LaAc₂V₂N₆ [P4/nmm]
functional: r²SCAN
bulk modulus: 151 GPa

PbThO₄ [P2₁/c]
functional: HSE06+D3
V/N: 14.1 Å³/atom

Er₄Co₂NiSi₃I [P-6m2]
functional: r²SCAN
shear modulus: 30 GPa
Young's modulus: 81 GPa

tantalum borate [I4₁/amd]
functional: r²SCAN
mass density: 8.00 g/cc
E_compound − E_competing phases: -64 meV per atom
cohesive energy per atom: 7.14 eV per atom
lab value: density = 7.86 g/cm³ (behierite)

Y₂ReIr₃ [R-3m], (01-12) surface plane
functional: r²SCAN
WF: 3.82 eV

BaIr₄Sb₁₂ [Im-3], (1 1 0) surface plane
functional: r²SCAN
surface energy γ: 0.71 J/m^2

PdTi₁₁O₂₄ [Pmmm]
functional: r2SCAN+U
heat of formation: -3.06 eV per atom

AgHfF₇ [P2₁]
functional: HSE06
calculated smallest valence-to-conduction band separation at the same k-point: 2.49 eV
calculated Eg^SOC: 2.29 eV

K₂Sn₂O₃ [Pnma]
functional: r²SCAN
V/N: 24.0 Å³/atom
lab value: K2Sn2O3 (R-3m): volume = 21.28 Å³/atom (diffraction)

CsSc3O5 [P-6m2]
functional: r²SCAN
V/N: 14.1 Å³/atom

filled skutterudite LaCo₄P₁₂
functional: r²SCAN
V/N: 14.0 Å³/atom

Pt₂B [Pnnm], (1 1 0) surface plane
functional: RPBE
CH₃ adsorption energy (RPBE): 0.42 eV